DFT results

| formula | symmetry | case | functional | remark | result | experiment |
|---|---|---|---|---|---|---|
| L12 YPt3 | Pm-3m, no. 221 | - | r2SCAN | - | density 16.28 g/cm³; energy above competing phases -60 meV/atom; cohesive energy 6.35 eV/atom; states at Fermi level 0.72 per eV per atom | - |
| Zr2AlSi2 | P4/mbm, no. 127 | - | r2SCAN | - | density 5.13 g/cm³; energy above competing phases 107 meV/atom; cohesive energy 5.55 eV/atom; states at Fermi level 0.74 per eV per atom | - |
| Cs2CdSe2 | Ibam, no. 72 | - | HSE06 | - | theoretical band gap 2.84 eV | - |
| pyrochlore Lu2V2O7 | Fd-3m, no. 227 | - | r²SCAN+U | - | bulk modulus 219 GPa | - |
| tetragonal strontium molybdate(VI) | - | - | r²SCAN+U | - | bulk modulus 73 GPa | bulk modulus 71 GPa (scheelite, powder, 300 K, high-pressure x-ray diffraction) |
| GdCdPb2 | P4/mmm, no. 123 | - | r2SCAN | - | density 10.61 g/cm³; energy above competing phases -4 meV/atom; cohesive energy 3.09 eV/atom; states at Fermi level 0.40 per eV per atom | - |
| Ba2ZnO3 | C2/c, no. 15 | (100) slab | r2SCAN | - | surface energy 0.72 J/m² | - |
| YFe4Ge2 | P42/mnm, no. 136 | - | r2SCAN | - | volume 15.2 Å³ per atom | - |
| chalcopyrite lithium gallium ditelluride | I-42d, no. 122 | - | r²SCAN+rVV10 | - | volume 29.5 Å³ per atom | - |
| Zr2V2C3 | C2/m | dilute Si solute | r2SCAN | - | heat of solution of Si on C's site 1.77 eV; heat of solution of Si on C's site at saturation 3.20 eV; change of volume by one atom of Si on C's site 10.2 Å³ | - |
| Sc2HfN3 | Immm | - | r2SCAN | - | magnetic moment 0.00 μB per atom | - |
| HfZr3N4 | R-3m | (01-18) surface | RPBE | - | adsorption energy of O by RPBE -1.067 eV | - |
| Nb2O2F3 | C2/c, no. 15 | (100) slab | BEEF-vdW, on RPBE's structures | - | adsorption energy of H by BEEF-vdW 0.46 eV | - |
| Ca2AgTaO6 | P21/m, no. 11 | - | r2SCAN | - | volume 12.9 Å³ per atom | - |
| ordered Bi2Te1.5Se1.5 | R3m, no. 160 | interstitial Ga atom | a hydrogen-like model (on r²SCAN+rVV10's band mass) | a hydrogen-like estimate | defect's donor level, below the conduction-band bottom 0.00 eV | - |
| ThIrGa | P-62m, no. 189 | neutral vacant Ga site | r2SCAN | - | change of the net moment by a vacancy 0.00 μB | - |
| Zn5Te4Se | I-4 | (211) surface | r²SCAN+rVV10 | - | surface energy 0.61 J/m² | - |
| osmium sesquisilicide | P-4c2, no. 116 | - | r²SCAN+rVV10 | - | density 11.06 g/cm³; energy above competing phases 36 meV/atom; cohesive energy 6.69 eV/atom | Os2Si3 (orthorhombic Ru2Ge3 type, Pbcn): density 11.15 g/cm³ (X-ray density) |
| CuMg2AlSe4 | I-42m, no. 121 | - | derived from HSE06, and from the study of doping limits (r²SCAN, against HSE06's band edges) | - | span between the two doping limits 1.05 eV | - |
| Pb4Zr3TeO13 | R3m, no. 160 | - | r²SCAN+rVV10 | - | density 7.78 g/cm³; energy above competing phases 4 meV/atom; cohesive energy 5.71 eV/atom | - |
| magnesium pyrovanadate | C2/m, no. 12 | (110) slab | r2SCAN | - | adsorption energy of H2O by r2SCAN -1.00 eV; adsorption energy of NH3 by r2SCAN -1.06 eV; adsorption energy of H2O less that of NH3 by r2SCAN 0.060 eV | - |
| Sr23Ca9O32 | P4/mmm | - | r²SCAN0 | - | formation energy -2.99 eV per atom | - |
| Sc6Os7Al16 | Fm-3m, no. 225 | - | r²SCAN+rVV10 | - | volume 16.1 Å³ per atom | - |
| V3Zn2N | P4132, no. 213 | - | r2SCAN | - | bulk modulus 210 GPa | - |
| KLiMgSe2 | I-4m2, no. 119 | - | HSE06 | - | volume 25.4 Å³ per atom | - |
| Mg4Ag5In | P4/mmm, no. 123 | (110) slab | r2SCAN | - | work function 4.15 eV | - |
| Bi3Sb | R3m, no. 160 | - | rev-vdW-DF2 | - | density 8.93 g/cm³; energy above competing phases 13 meV/atom; states at Fermi level 0.09 per eV per atom | - |
| NiCuSb2 | P-3m1, no. 164 | (01-11) slab, ISPIN = 1 | r2SCAN | - | work function 4.55 eV | - |
| YCoSi2 | Cmcm, no. 63 | (001) slab, ISPIN = 1 | r2SCAN | - | surface energy 1.57 J/m² | - |
| delafossite CuAlO2 | R-3m | - | r2SCAN | - | density 5.14 g/cm³; energy above competing phases -27 meV/atom; cohesive energy 5.58 eV/atom | density 5.06 g/cm³ (delafossite) |
| HfTiSb | Pnma, no. 62 | (210) slab | r2SCAN | on (210), O next to Ti, H to Hf and Ti | barrier to splitting adsorbed H2O in r2SCAN 0.34 eV; transition-state energy for splitting H2O in r2SCAN -0.539 eV | - |
| Cu2ZnSiSe4 | Pmn21 | - | r²SCAN+rVV10 | - | theoretical band gap 0.93 eV | band gap 2.2 eV (wurtz-stannite, indirect, E parallel to c, extrapolated to 0 K) |